Compound & Symmetry & System & lab value & Functional & Theoretical band gap [eV] \\
\hline
YAg2 & I4/mmm & (100) surface, 7.3 Å film & - & DFT (LDA) & 0.00 \\
tetragonal Li$_{3}$Cl$_{2}$I (100) surface & I4/mmm, No. 139 & 11.6 Å thick layer & - & HSEsol & 4.16 \\
rhombohedral CoFe (11-20) surface & R-3m, No. 166 & 6.2 Å thick layer & bulk CoFe (phase not stated): band gap = 0 eV (metallic, no gap) & DFT-PBE & 0.00 \\
monoclinic CoC$_{2}$N$_{2}$S$_{2}$ & C2/m, No. 12 & ultrathin sheet, 2 layers thick & bulk CoC2N2S2 (C2/m): band gap = 3.2 eV (powder, diffuse reflectance) & DFT (LDA) & 0.00 \\
beta-indium monoselenide & - & ultrathin sheet, 1L & bulk InSe (P63/mmc): band gap = 1.34 eV (single crystal, 17 K, optical absorption edge) & HSE06@PBE & 2.32 \\
HfSiO4 & I41/amd & - & HfSiO4 (amorphous): band gap = 6.0 eV & WC & 5.28 \\
cubic AlB$_{3}$N$_{4}$ & P-43m, No. 215 & - & - & DFT-PBE & 3.60 \\
rock salt lead sulphide (001) surface & - & 17.5 Å thick layer & bulk PbS (cubic, Fm-3m): band gap = 0.41 eV (298 K) & GLLB-SC & 1.76 \\
rhombohedral strontium subnitride (11-20) surface & R-3m, No. 166 & 9.5 Å thick layer & - & DFT-r2SCAN & 0.00 \\
monoclinic AlIn$_{2}$P$_{2}$As & Cm, No. 8 & - & - & DFT-PBEsol & 0.98 \\
Zr4S4Te3Se & - & sheet & - & DFT-HSE06 & 0.46 \\
GaAlN2 & R-3m & (11-20) surface, 8.9 Å film & - & DFT (LDA) & 0.39 \\
In2AsSb & P3m1 & (11-20) surface, 4.5 Å film & InAs0.50Sb0.50 (alloy, zinc blende, F-43m): band gap = 0.11 eV (film, 5 K, magneto-infrared transmission) & DFT-PBE & 1.57 \\
alpha-cristobalite silicon dioxide & P4$_{1}$2$_{1}$2, No. 92 & - & SiO2 (quartz, P3121): band gap = 9.0 eV (approximate) & HSE06@PBE & 7.56 \\
Li2Ge2O5 & Ccc2 & - & - & HSE06@PBE & 5.42 \\
orthorhombic TaNbSb$_{2}$ (100) surface & Imm2, No. 44 & 7.3 Å thick layer & - & DFT (LDA) & 0.00 \\